Computed values

compound	symmetry	case	method	remark	net moment [μB per atom]	expt.
Ni$_3$Pt	P$\bar{6}$m2, No. 187	-	PBEsol	-	0.62	Ni0.75Pt0.25 (alloy): saturation moment per atom = 0.44 μB
SrCaRu2O6	I-42m	+1% biaxial strain in the (001) plane	PBEsol	doubtful	0.17	-
MnFePd3Ni3	P2/m	-	PBEsol	-	1.18	-
Sr2HfRuO6	I4/m	+1% biaxial strain in the (100) plane	PBEsol	-	0.20	-
V4AgO10	Cm	-	PBE+U	-	0.07	-
Ba2FeMoSe6	I4/m	at 6 GPa	LDA	doubtful	0.18	-
Ni$_3$Ru	R$\bar{3}$m, No. 166	-	r2SCAN+rVV10	-	0.63	-
YMnF$_6$	P4$_2$/mcm, No. 132	-	PBE+U	-	0.50	-
LiMnHf$_2$F$_{11}$	Cm, No. 8	-	r2SCAN	-	0.33	-
MnZr$_2$O$_5$	Cmcm, No. 63	-	PBE+U	-	0.00	-
HfNbZrTiO8	I-4	+1.2% biaxial strain in the (001) plane	PBE	-	0.04	-
MnPt2Al	Fm-3m	-	revPBE	-	1.05	-
LiV$_2$P$_2$O$_8$	P2$_1$, No. 4	-	r2SCAN	-	0.39	-
CrAl3O6	R3	at 3 GPa	SCAN	-	0.30	-
MnFe$_7$B$_4$	Cmm2, No. 35	-	PBEsol	doubtful	0.98	-
Li$_4$GdCu$_5$Cd$_2$	P4/mbm, No. 127	-	PBE+U	-	0.68	-
KFe$_2$O$_3$	C2/m, No. 12	-	r2SCAN	-	0.17	-
CuCo$_2$MnGe$_2$	P$\bar{3}$m1, No. 164	applied [1$\bar{1}$00]–[0001] shear of +4.5%	PBEsol	-	0.59	-
CoFe	Cm, No. 8	uniaxial [100] strain of +0.8%	PBEsol	-	2.16	unstrained CoFe (Pm-3m): saturation moment per atom = 2.5 μB (0 K)
Li$_3$V$_2$SbO$_6$	C2/m, No. 12	-	PBE+U	-	0.33	-
barium monoferrite (BaFe$_2$S$_4$)	I4/m, No. 87	uniaxial [100] strain of +2%	LDA	-	0.00	-
Co$_4$Cu$_3$Al$_7$	P3m1, No. 156	uniaxial [11$\bar{2}$0] strain of +1.6%	r2SCAN	-	0.31	-
Co$_2$B	I4/mcm, No. 140	(001) plane strained biaxially by +2%	LDA	doubtful	0.45	Co2B (I4/mcm): net moment = 0.54 μB/atom (at a low temperature, by magnetometry, on a single crystal)
Ni5ReO8	Cm	-	r2SCAN	-	0.07	-
MoVS$_4$	P$\bar{6}$m2, No. 187	+2% [1$\bar{1}$00] uniaxial strain, lateral dimensions fixed	PBEsol	-	0.12	-
CsCl-type MgEr	-	-	LDA (VWN)	-	1.13	-
crednerite (CuMnO$_2$)	-	-	HSE06	not the ground state	1.00	-
Pb2CoReO6	I4/m	-	r2SCAN	doubtful	0.20	-
MnHfNb$_2$O$_8$	P2, No. 3	-	r2SCAN	-	0.00	-
NaCrSe2	C2/m	at 3 GPa	HSE06	not the ground state	0.00	NaCrSe2 (R-3m) at ambient pressure: saturation moment per atom = 0.75 μB (single crystal, in a saturating field, 2 K, SQUID magnetometry)
YNi5	P6/mmm	-	LDA (VWN)	doubtful: the smearing may have much effect on the result	0.00	-
MnSnCl$_6$	R3, No. 146	(0001) plane strained biaxially by +3%	rev-vdW-DF2	-	0.62	-